DFT results

* cubic titanium hydride: DFT (PBEsol) DOS near EF (about ±0.2 eV) 0.564 states/eV per atom, average Fermi velocity 1.942 10⁵ m/s
* gamma-TiAl [P4/mmm]: DFT (PBE) DOS near EF (about ±0.2 eV) 0.896 states/eV per atom, average Fermi velocity 3.702 10⁵ m/s
* Au [Fm-3m]: DFT (PBE) DOS near EF (about ±0.2 eV) 0.285 states/eV per atom, average Fermi velocity 13.65 10⁵ m/s, intraband plasma frequency ωp (isotropic average) 8.817 eV, bulk resistivity × MFP, directional mean 8.745 10⁻¹⁶ Ω m²; vs experimental value: plasma energy = 9 eV (approximate, Drude plasma energy)
* Ba [Im-3m]: DFT (PBEsol) DOS near EF (about ±0.2 eV) 1.230 states/eV per atom, average Fermi velocity 3.978 10⁵ m/s, intraband plasma frequency ωp (isotropic average) 3.043 eV, bulk resistivity × MFP, directional mean 22.56 10⁻¹⁶ Ω m²
* B1 scandium monosulfide, +3% (111) biaxial strain, out-of-plane dimension fixed: r2SCAN meta-GGA DOS near EF (about ±0.2 eV) 0.556 states/eV per atom, average Fermi velocity 6.945 10⁵ m/s, intraband plasma frequency ωp (isotropic average) 6.282 eV, basal-plane Drude plasma energy ħω_p 6.274 eV, ħω_p,c 6.297 eV, bulk resistivity × MFP, directional mean 9.180 10⁻¹⁶ Ω m²
* body-centered cubic tantalum: DFT (PBE) DOS near EF (about ±0.2 eV) 1.341 states/eV per atom, average Fermi velocity 5.917 10⁵ m/s, intraband plasma frequency ωp (isotropic average) 8.760 eV, bulk resistivity × MFP, directional mean 4.288 10⁻¹⁶ Ω m²; vs experimental value: plasma energy = 6.2 eV
* trigonal WTaC2 [#156]: DFT (PBEsol) DOS near EF (about ±0.2 eV) 0.605 states/eV per atom, average Fermi velocity 3.705 10⁵ m/s, intraband plasma frequency ωp (isotropic average) 4.489 eV, basal-plane Drude plasma energy ħω_p 3.418 eV, ħω_p,c 6.090 eV, bulk resistivity × MFP, directional mean 11.04 10⁻¹⁶ Ω m²
* Nb3MoN4 [P-6m2]: r2SCAN meta-GGA DOS near EF (about ±0.2 eV) 0.264 states/eV per atom, Hill shear modulus 191.0 GPa, isotropic Young's modulus in the Voigt–Reuss–Hill (VRH) scheme 482.4 GPa, C11 618.4 GPa, C12 221.6 GPa, C13 180.4 GPa
* Cu3Sn [Pm-3m]: r2SCAN meta-GGA DOS near EF (about ±0.2 eV) 0.263 states/eV per atom, average Fermi velocity 11.49 10⁵ m/s
* CsCl-type ZnAu: DFT (PBEsol) DOS near EF (about ±0.2 eV) 0.233 states/eV per atom, average Fermi velocity 15.22 10⁵ m/s, Hill shear modulus 24.02 GPa, isotropic Young's modulus in the Voigt–Reuss–Hill (VRH) scheme 68.23 GPa, C11 149.7 GPa, C12 139.4 GPa; vs experimental value: C11 = 147.4 GPa (single crystal, experiment), C12 = 126.3 GPa (single crystal, ultrasonic pulse echo)
* hexagonal IrAg [#187], keeping the IrCu lattice: r2SCAN meta-GGA DOS near EF (about ±0.2 eV) 1.131 states/eV per atom, average Fermi velocity 3.342 10⁵ m/s, intraband plasma frequency ωp (isotropic average) 6.825 eV, basal-plane Drude plasma energy ħω_p 7.348 eV, ħω_p,c 5.633 eV, bulk resistivity × MFP, directional mean 5.998 10⁻¹⁶ Ω m²
* Ag2InAu [P4/mmm]: DFT (PBEsol) DOS near EF (about ±0.2 eV) 0.286 states/eV per atom, average Fermi velocity 11.82 10⁵ m/s, Hill shear modulus 24.83 GPa, isotropic Young's modulus in the Voigt–Reuss–Hill (VRH) scheme 69.47 GPa, C11 137.1 GPa, C12 123.0 GPa
* tetragonal CoAl3 [#123]: DFT (PBEsol) DOS near EF (about ±0.2 eV) 0.445 states/eV per atom, average Fermi velocity 5.753 10⁵ m/s, Hill shear modulus 33.70 GPa, isotropic Young's modulus in the Voigt–Reuss–Hill (VRH) scheme 91.94 GPa, C11 227.4 GPa, C12 72.54 GPa
* rock-salt YS [Fm-3m]: DFT (PBEsol) DOS near EF (about ±0.2 eV) 0.435 states/eV per atom, average Fermi velocity 9.140 10⁵ m/s, intraband plasma frequency ωp (isotropic average) 6.944 eV, bulk resistivity × MFP, directional mean 9.757 10⁻¹⁶ Ω m²
* CaRh2Ge2 [I4/mmm]: WC DOS near EF (about ±0.2 eV) 0.317 states/eV per atom
* Cu3Au-type Pt3Zn: DFT (PBEsol) DOS near EF (about ±0.2 eV) 0.847 states/eV per atom, average Fermi velocity 4.493 10⁵ m/s, intraband plasma frequency ωp (isotropic average) 6.459 eV, bulk resistivity × MFP, directional mean 6.774 10⁻¹⁶ Ω m²
* L12 YPt3, (001) plane strained biaxially by +2%: r2SCAN meta-GGA DOS near EF (about ±0.2 eV) 0.677 states/eV per atom, average Fermi velocity 4.138 10⁵ m/s, intraband plasma frequency ωp (isotropic average) 4.881 eV, basal-plane Drude plasma energy ħω_p 4.788 eV, ħω_p,c 5.061 eV, bulk resistivity × MFP, directional mean 11.38 10⁻¹⁶ Ω m²
* Ti2AlC MAX phase [#194]: DFT-LDA DOS near EF (about ±0.2 eV) 0.336 states/eV per atom
* rock-salt lanthanum antimonide, (001) plane strained biaxially by -1%: r2SCAN meta-GGA (remark: doubtful) DOS near EF (about ±0.2 eV) 0.078 states/eV per atom
* WMoC [R3m]: optB88-vdW DOS near EF (about ±0.2 eV) 0.499 states/eV per atom, average Fermi velocity 5.742 10⁵ m/s
* tetragonal RhCuAl4 [#97]: DFT (PBEsol) (remark: doubtful) DOS near EF (about ±0.2 eV) 0.372 states/eV per atom
* tetragonal MoP (molybdenum phosphide) [#109]: WC DOS near EF (about ±0.2 eV) 0.594 states/eV per atom, average Fermi velocity 4.070 10⁵ m/s
* hexagonal HgInO2 [#194]: DFT (PBEsol) DOS near EF (about ±0.2 eV) 0.398 states/eV per atom
* L12 MgAg3, (001) plane strained biaxially by -0.8%: DFT (PBEsol) DOS near EF (about ±0.2 eV) 0.278 states/eV per atom, average Fermi velocity 12.36 10⁵ m/s, intraband plasma frequency ωp (isotropic average) 8.653 eV, basal-plane Drude plasma energy ħω_p 8.609 eV, ħω_p,c 8.740 eV, bulk resistivity × MFP, directional mean 8.588 10⁻¹⁶ Ω m²
* C54 titanium disilicide, +2% (001) biaxial strain, out-of-plane dimension fixed: DFT (PBEsol) DOS near EF (about ±0.2 eV) 0.366 states/eV per atom, intraband plasma frequency ωp (isotropic average) 4.992 eV, bulk resistivity × MFP, directional mean 12.83 10⁻¹⁶ Ω m², E_strained − E_unstrained 11.93 meV atom⁻¹, avg. in-plane stress (+ = tension) 6.608 GPa; vs experimental value: unstrained TiSi2 (Fddd): plasma energy = 4.2 eV (optical)
* tetragonal Zr2Ag [#139]: LDA (VWN) DOS near EF (about ±0.2 eV) 0.638 states/eV per atom, average Fermi velocity 4.146 10⁵ m/s
* cubic AuGa2 [#225], (001) plane strained biaxially by +1.5%: r2SCAN meta-GGA DOS near EF (about ±0.2 eV) 0.298 states/eV per atom, average Fermi velocity 11.50 10⁵ m/s, avg. in-plane stress (+ = tension) 1.350 GPa
* AlB2-type TaB2 [P6/mmm]: DFT (PBE) DOS near EF (about ±0.2 eV) 0.346 states/eV per atom, average Fermi velocity 8.558 10⁵ m/s
* Ba2N [R-3m], at 0.5 GPa: r2SCAN+rVV10 DOS near EF (about ±0.2 eV) 0.552 states/eV per atom, average Fermi velocity 3.021 10⁵ m/s
* Pt (platinum), +4.5% [110] uniaxial strain, lateral dimensions fixed: AM05+SOC DOS near EF (about ±0.2 eV) 1.612 states/eV per atom, average Fermi velocity 3.954 10⁵ m/s, E_strained − E_unstrained 29.21 meV atom⁻¹, stress along the uniaxial loading direction (positive for tension) 12.88 GPa
* InAlP2 [R-3m]: r2SCAN meta-GGA DOS near EF (about ±0.2 eV) 0.424 states/eV per atom, average Fermi velocity 5.634 10⁵ m/s, intraband plasma frequency ωp (isotropic average) 5.081 eV, basal-plane Drude plasma energy ħω_p 4.754 eV, ħω_p,c 5.678 eV, bulk resistivity × MFP, directional mean 13.30 10⁻¹⁶ Ω m²
* trigonal RhCu [#156]: r2SCAN meta-GGA DOS near EF (about ±0.2 eV) 1.022 states/eV per atom, average Fermi velocity 3.519 10⁵ m/s, intraband plasma frequency ωp (isotropic average) 5.970 eV, basal-plane Drude plasma energy ħω_p 6.322 eV, ħω_p,c 5.195 eV, bulk resistivity × MFP, directional mean 7.378 10⁻¹⁶ Ω m²